First-principles data

Calculations on Ag5Pb2O6 (C2/m) with r2SCAN yield a site magnetic moment (max.) of 0.20 Bohr magnetons, a saturation magnetization of 0.05 T, an absolute value of the spin polarization at EF of 89 % and a min(E_non-FM) − EFM of 34 meV per magnetic atom.
With r2SCAN+rVV10, we obtain for Rb2CuFeCl6 (rubidium copper iron chloride) (R-3m) a site magnetic moment (max.) of 3.88 Bohr magnetons, a saturation magnetization of 0.00 T and a min(E_non-FM) − EFM of -21 meV per magnetic atom.
Calculations on RbFeO2 (rubidium iron oxide) (I-4) with r2SCAN+U yield a site magnetic moment (max.) of 3.71 Bohr magnetons, a saturation magnetization of 0.00 T and a min(E_non-FM) − EFM of -220 meV per magnetic atom. In experiments on RbFeO2 (Pbca), the ordered moment is 3.925 μB (for Fe, neutron powder diffraction).
With r2SCAN, we obtain for Li2CoGeS4 (Pc) a site magnetic moment (max.) of 2.35 Bohr magnetons, a saturation magnetization of 0.00 T and a min(E_non-FM) − EFM of -1 meV per magnetic atom.
Calculations on rock-salt CoO with r2SCAN yield a site magnetic moment (max.) of 2.51 Bohr magnetons and a saturation magnetization of 0.00 T. Experimentally, CoO (Fm-3m) has an ordered moment of 3.8 μB (rock salt, for Co).
With r2SCAN+U, we obtain for BaFeTeO6 (C2221) (remark: the magnetic order is undecided) a site magnetic moment (max.) of 3.41 Bohr magnetons, a saturation magnetization of 0.35 T and a min(E_non-FM) − EFM of 0.0 meV per magnetic atom.
Calculations on Tl2NiMnCl6 (thallium nickel manganese chloride) (P4/mmm) with r2SCAN+U yield a site magnetic moment (max.) of 4.41 Bohr magnetons, a saturation magnetization of 0.00 T and a min(E_non-FM) − EFM of -91 meV per magnetic atom.
With r2SCAN, we obtain for Fe2NbVO6 (iron niobium vanadium oxide) (R3) a site magnetic moment (max.) of 3.60 Bohr magnetons, a saturation magnetization of 0.66 T and a min(E_non-FM) − EFM of -120.7 meV per magnetic atom.